{"formula": "CoNi7", "sg": "P-6m2, hexagonal", "xc": "DFT-PBEsol", "arithmetic mean of the Voigt and Reuss shear moduli [GPa]": 93.75, "polycrystalline Young's modulus (Hill) [GPa]": 247.8, "elastic stiffness constant C11 [GPa]": 380.4, "elastic stiffness constant C12 [GPa]": 170.1, "elastic stiffness constant C13 [GPa]": 142.6, "elastic stiffness constant C33 [GPa]": 409.6}
{"formula": "Bi2GeO5", "sg": "Cmc21", "case": "+2% biaxial strain in the (100) plane", "xc": "PET-OMAD-S (machine-learned potential)", "E_strain [meV atom⁻¹]": 3.542, "direction-averaged in-plane stress σip (positive for tension) [GPa]": 1.895}
{"formula": "TaV3Co4Ge4", "sg": "Cc", "xc": "DFT-r2SCAN", "crystal density [g/cc]": 9.222, "mean distance to the closest neighbouring atom [Å]": 2.380, "lattice parameter along the a axis [Å]": 7.313, "unit cell dimension b [Å]": 12.19, "lattice parameter c [Å]": 7.851, "β (conventional cell) [°]": 117.7}
{"formula": "TiW2Mo4Al", "sg": "R-3m, rhombohedral", "case": "R-3m atomic arrangement with 100% mixed pairs", "xc": "DFT-r2SCAN", "lattice parameter along the a axis [Å]": 4.453, "lattice parameter c [Å]": 21.76, "crystal density [g/cc]": 11.01, "mean distance to the closest neighbouring atom [Å]": 2.705}
{"formula": "NbVO5", "sg": "P4/nmm, tetragonal", "case": "[001] axis strained uniaxially by +2%", "xc": "DFT-HSE06", "calculated direct band gap [eV]": 3.070}
{"formula": "ilmenite-type MgGeO3", "sg": "R-3", "case": "-1.5% uniaxial strain along [1-100]", "measured": "unstrained MgGeO3 (R-3): volume 9.67 Å³/atom (diffraction)", "xc": "optPBE-vdW", "cell volume per atom [Å^3/atom]": 10.0}
{"formula": "ZrPtSi", "sg": "Pnma, orthorhombic", "case": "[100] axis strained uniaxially by +2.4%", "xc": "DFT-r2SCAN", "E_strain [meV atom⁻¹]": 6.473, "σ (uniaxial, tension positive) [GPa]": 5.142}
{"formula": "VRuCoNi", "sg": "Pmmm, orthorhombic", "xc": "DFT-PBEsol", "density of electronic states g(E) within roughly 0.2 eV on either side of the Fermi level [states/eV per atom]": 0.934, "average band velocity magnitude at EF [10⁵ m/s]": 2.795, "spin polarization ratio near the Fermi energy [%]": 5.76, "arithmetic mean of the Voigt and Reuss shear moduli [GPa]": 139.2, "polycrystalline Young's modulus (Hill) [GPa]": 355.2, "max. atomic spin moment ms [μB]": 0.574}
{"formula": "LaMnTiSn2", "sg": "I-4m2, tetragonal", "xc": "DFT-PBEsol", "remark": "doubtful", "crystal density [g/cc]": 7.019, "mean distance to the closest neighbouring atom [Å]": 2.834, "lattice parameter along the a axis [Å]": 4.293, "lattice parameter c [Å]": 12.30, "average distance from the Sn site to its 5 nearest neighbors [Å]": 2.735}
{"formula": "Pt2CoPdNi4Si4", "sg": "Amm2", "case": "-1% biaxial strain in the (001) plane", "xc": "DFT-HSE06", "calculated bandgap energy [eV]": 0.00}
{"formula": "MgGeAl2In2Te8", "sg": "Cm, monoclinic", "xc": "DFT-PBEsol", "density of electronic states g(E) within roughly 0.4 eV on either side of the Fermi level [states/eV per atom]": 0.207}
{"formula": "ordered Hf0.25Zr0.25Ti0.5NbGe", "sg": "Amm2, orthorhombic", "xc": "TM", "density of electronic states g(E) within roughly 0.4 eV on either side of the Fermi level [states/eV per atom]": 0.564}
{"formula": "ordered AgSn0.5Ge0.5Te2", "sg": "Fmm2, orthorhombic", "xc": "DFT-PBEsol", "cell volume per atom [Å^3/atom]": 31.3}
{"formula": "ilmenite-type ZnSiO3", "sg": "R-3", "case": "-1% biaxial strain in the (10-10) plane", "measured": "unstrained ZnSiO3 (C2/c): volume 11.05 Å³/atom (diffraction)", "xc": "PET-MAD-S 1.6 (machine-learned potential)", "cell volume per atom [Å^3/atom]": 8.8}
{"formula": "Zr2SnP", "sg": "P63/mmc, hexagonal", "xc": "DFT-r2SCAN", "density of electronic states g(E) within roughly 0.2 eV on either side of the Fermi level [states/eV per atom]": 0.672}
{"formula": "Ca2AuCu4As3", "sg": "P-4m2", "xc": "optB88-vdW", "density of electronic states g(E) within roughly 0.2 eV on either side of the Fermi level [states/eV per atom]": 0.323}
{"formula": "CoPd", "sg": "R-3m, rhombohedral", "measured": "CoPd (phase not stated): saturation moment per atom 1.16 μB", "xc": "MN15-L", "net magnetic moment μ [μ_B/atom]": 1.12}
{"formula": "Ca2YO3", "sg": "P-3m1, trigonal", "xc": "DFT-HSE06", "calculated bandgap energy [eV]": 0.00}
{"formula": "ilmenite-type LiNbO3", "sg": "R-3, rhombohedral", "case": "[1-100] axis strained uniaxially by +1.5%", "xc": "DFT-PBEsol", "E_strain [meV atom⁻¹]": 1.117, "σ (uniaxial, tension positive) [GPa]": 2.229}
{"formula": "Y3InN2", "sg": "P63/mmc, hexagonal", "case": "at a pressure of 8 GPa", "xc": "PET-MAD-S 1.6 (machine-learned potential)", "cell volume per atom [Å^3/atom]": 17.6}
{"formula": "Na2CdSiSe4", "sg": "I-42m, tetragonal", "xc": "DFT-HSE06", "calculated direct band gap [eV]": 2.612, "median photon energy of the optical transitions [eV]": 6.916}
{"formula": "ordered Hg0.75Zn0.25Te", "sg": "R3m, rhombohedral", "xc": "DFT-PBEsol", "lattice parameter along the a axis [Å]": 4.532, "lattice parameter c [Å]": 44.42, "crystal density [g/cc]": 7.425, "mean distance to the closest neighbouring atom [Å]": 2.749}
{"formula": "Fe2O", "sg": "P-3m1, trigonal", "xc": "r2SCAN+rVV10", "density of electronic states g(E) within roughly 0.2 eV on either side of the Fermi level [states/eV per atom]": 0.669, "average band velocity magnitude at EF [10⁵ m/s]": 2.589, "spin polarization ratio near the Fermi energy [%]": -82.64, "max. atomic spin moment ms [μB]": 3.289}
{"formula": "C14H8S6", "sg": "P21/c", "case": "at 3 GPa", "xc": "rVV10", "hole conductivity effective mass (directional harmonic mean) [m_e]": 1.837}